Computed values

Pb2 S1 Sn1 Te2 (P3m1, #156), ε_biax = +0.8% in the (0001) plane / vdW-DF3-opt2 / strain energy per atom 0.751 meV/atom / average in-plane stress (tensile positive) 0.515 GPa
Ti-Ru-Al compound TiRuAl2 (F-43m, #216) / PET-MAD-S 1.6 (machine-learned potential) / mean atomic volume 14.4 Å³ per atom
Ti-W compound TiW (Cmmm, #65) / DFT (r2SCAN) / density of states within about 0.2 eV of the Fermi energy 1.314 states/eV per atom / average Fermi velocity 4.154 10⁵ m/s / polarization-averaged intraband plasma energy 6.843 eV / orientation-averaged ρλ product 5.245 10⁻¹⁶ Ω m²
ordered In0.25Ga0.75N (Pmm2, #25) / DFT (r2SCAN) / mean atomic volume 12.3 Å³ per atom
Ti6Hf2NbIn3 (Cmmm) / DFT (r2SCAN) / mean atomic volume 19.1 Å³ per atom
Cd5SSe3Te (R3m), at 8 GPa / hybrid DFT (HSE06) (remark: without LO-TO splitting) / highest phonon wavenumber at q = 0 (without LO–TO splitting) 320 cm-1
Ta-Nb-Pt compound TaNb2Pt3 (P4/mmm, #123) / DFT (r2SCAN) / density of states within about 0.2 eV of the Fermi energy 0.564 states/eV per atom / polarization-averaged intraband plasma energy 6.481 eV / Drude plasma frequency for light polarized in the basal plane 6.728 eV / unscreened plasma frequency along c 5.958 eV / orientation-averaged ρλ product 8.634 10⁻¹⁶ Ω m² / in-plane ρ0 × λ (⊥ c) 8.192 10⁻¹⁶ Ω m²
WO3 (P4/nmm) / DFT-PBEsol / formation energy per atom -2.20 eV per atom; vs experiment: WO3 (P21/c): formation enthalpy = -201.45 kcal/mol (298 K, yellow form)
Ti-Pd compound Ti3Pd2 (I4/mmm, #139) / PET-MAD-S 1.6 (machine-learned potential) / K0 126 GPa
C1 Sc2 Si1 Ti1 (P4/mmm, #123) / rVV10 (remark: doubtful: it includes the strain energy of another functional's geometry) / formation energy per atom -0.59 eV per atom
tantalum niobium germanide (TaNbGe) (Fmmm, #69), in the TaNbSi lattice / HISS+SOC / density of states within about 0.2 eV of the Fermi energy 0.355 states/eV per atom
Ag2 Cu1 P1 S4 (I-4, #82) / PET-OMAD-S (machine-learned potential) / C44 23.20 GPa / Poisson's ratio νH in the Hill approximation 0.382 / polycrystalline longitudinal sound velocity 4.551 km s⁻¹ / transverse sound velocity vt of the polycrystalline aggregate 1.989 km s⁻¹ / θD^el 249.6 K
ordered CdS0.6Se0.4 (I-4m2, #119), uniaxially strained by +1% along [001] / DFT-PBEsol (remark: without LO-TO splitting) / highest phonon wavenumber at q = 0 (without LO–TO splitting) 279 cm-1
S5 Se1 Te1 Zn7 (Cm, #8) / PET-OMAD-S (machine-learned potential) / mean atomic volume 20.7 Å³ per atom
ordered CuIn0.5Ga0.5SeS (Fmm2, #42) / r2SCAN+SOC / formation energy per atom -0.62 eV per atom
Sr-La-Zn-Ga compound SrLaZn2Ga2 (P-3m1, #164) / SevenNet-l3i5 (machine-learned potential) / K0 44 GPa
gallium aluminum phosphide (Ga2Al5P7) (Imm2, #44) / DFT (r2SCAN) (remark: doubtful) / electron effective mass 0.33 mₑ
vanadium germanide (VGe2) (P6222, #180) / DFT (LDA) / mean atomic volume 13.9 Å³ per atom
AgGaGeSe4 (I-4) / DFT-PBEsol / mean atomic volume 24.4 Å³ per atom
yttrium tungsten sulfide (Y2W2S9) (P-1, #2) / DFT-PBEsol / lowest zone-centre optic mode frequency (negative when imaginary) 41.06 cm-1
lanthanum nickel germanide (LaNiGe) (I41md, #109) / DFT-PBEsol / density of states within about 0.2 eV of the Fermi energy 0.745 states/eV per atom / arithmetic mean of the Voigt and Reuss shear moduli 32.15 GPa / Young's modulus (Voigt–Reuss–Hill average) 86.90 GPa / C11 139.8 GPa / C12 70.33 GPa / C13 76.76 GPa
1T-GeS2 (P-3m1, #164) / rev-vdW-DF2 / mean atomic volume 19.8 Å³ per atom; vs experiment: GeS2 (I-42d): volume = 22.88 Å³/atom (diffraction)
Na3MnH6 (R-3), -3.6% biaxial strain in the (11-20) plane, other dimensions held / DFT (r2SCAN) (remark: without LO-TO splitting) / highest phonon wavenumber at q = 0 (without LO–TO splitting) 1869 cm-1
Ta-Cu compound TaCu (Cmcm, #63) / DFT-PBEsol / bulk resistivity at room temperature 35.5 μΩ cm
Ba3LaO4 (C2/m), -3% biaxial strain in the (001) plane / DFT-PBEsol (remark: without LO-TO splitting) / highest phonon wavenumber at q = 0 (without LO–TO splitting) 385 cm-1
Ba1 Ge1 Si2 Zn4 (P4/mmm, #123) / SG4 / formation energy per atom -0.22 eV per atom
Cd5SSe4 (I4/mmm) / MACE-MPA-0 (machine-learned potential) / mean atomic volume 23.1 Å³ per atom
NaSr2O6I (R-3) / SevenNet-l3i5+D3(BJ) (machine-learned potential) (remark: doubtful: the cell is unstable against strain in DFT) / arithmetic mean of the Voigt and Reuss shear moduli 26.09 GPa / Young's modulus (Voigt–Reuss–Hill average) 70.48 GPa / C11 123.7 GPa / C12 64.49 GPa / C13 47.46 GPa / C33 142.9 GPa
F3 Li3 Mo1 O3 (R3, #146), ε_biax = +1% in the (0001) plane / hybrid DFT (HSE06) / calculated direct band gap 5.729 eV
W-Pt-Cd compound WPtCd (P4/nmm, #129), ε_biax = +3% in the (001) plane / SG4 / mean atomic volume 17.1 Å³ per atom
ordered Ag2MgIn0.5Ga0.5 (P4/mmm, #123) / PET-OMat-S (machine-learned potential) / arithmetic mean of the Voigt and Reuss shear moduli 17.57 GPa / Young's modulus (Voigt–Reuss–Hill average) 48.56 GPa / Poisson's ratio νH in the Hill approximation 0.382 / polycrystalline longitudinal sound velocity 3.506 km s⁻¹ / transverse sound velocity vt of the polycrystalline aggregate 1.532 km s⁻¹ / θD^el 195.0 K
ordered Lu2Se1.5S1.5 (Pmc21, #26) / vdW-DF-C09 / calculated direct band gap 0.675 eV